{"compound": "NbTe₂", "space_group": "P6̄m2", "method": "DFT (r2SCAN)", "remark": "doubtful: it includes the strain energy of another functional's geometry", "E_f [eV atom⁻¹]": -0.52}
{"compound": "scheelite-type BaMoO4", "space_group": "I41/a", "method": "DFT-LDA", "remark": "doubtful: it includes the strain energy of another functional's geometry", "E_f [eV atom⁻¹]": -2.90, "expt.": "formation enthalpy -1548 kJ/mol, or -2.674 eV/atom (scheelite, tetragonal, powder, 298.15 K, solution calorimetry)"}
{"compound": "V3Au2", "space_group": "I4/mmm", "method": "PET-MAD-S 1.6 (machine-learned potential)", "E_f [eV atom⁻¹]": -0.08}
{"compound": "Ga₂SiSe", "space_group": "I4̄2d", "method": "PET-OMAD-S (machine-learned potential)", "E_f [eV atom⁻¹]": -0.23}
{"compound": "ZnTe", "space_group": "P4₂/mnm", "method": "PET-MAD-S 1.6 (machine-learned potential)", "E_f [eV atom⁻¹]": -0.53, "expt.": "ZnTe (F-43m): formation enthalpy -117.57 kJ/mol"}
{"compound": "RbAg₂Cl₃", "space_group": "Immm", "method": "DFT-LDA", "remark": "doubtful: it includes the strain energy of another functional's geometry", "E_f [eV atom⁻¹]": -1.00}
{"compound": "Pb₄CdS₅", "space_group": "I4/m", "method": "hybrid DFT (HSE06)", "E_f [eV atom⁻¹]": -0.57}
{"compound": "TaNbC", "space_group": "Pmc2₁", "method": "DFT (PBEsol)", "E_f [eV atom⁻¹]": -0.62}